Calculated properties

Within HSE, GaInPAs [Pmm2] (at 0.5 GPa) is found to have a mean atomic volume of 24 Å^3/atom.
Within SevenNet-0 (machine-learned potential), half-Heusler YNiSb is found to have a mean atomic volume of 21 Å^3/atom. Experimentally, it has a volume of 20.96 Å³/atom (diffraction).
Within optB88-vdW, cubic Pb4Po3Te [No. 221] is found to have a mean atomic volume of 37 Å^3/atom.
trigonal Co2Cu3In5 [No. 156] was studied in SevenNet-l3i5 (machine-learned potential) (remark: doubtful: it relaxed to a cell whose proportions differ from the given one's by over 8%), where its mean atomic volume equals 18 Å^3/atom.
Within r²SCAN, Cu12Zn3Sn [P4/mmm] is found to have a mean atomic volume of 12 Å^3/atom.
trigonal Cd2Al2S4Se [No. 164] was studied in rev-vdW-DF2, where its mean atomic volume equals 22 Å^3/atom.
trigonal GaAl2As3 [No. 156] was studied in rSCAN, where its mean atomic volume equals 23 Å^3/atom.
Within HSE06+D3, C6Cl4O2 [P21/c] (-1.5% biaxial strain in the (001) plane) is found to have a mean atomic volume of 17 Å^3/atom. As measured, unstrained C6Cl4O2 (P21/c) has a volume of 16.71 Å³/atom (123 K, diffraction).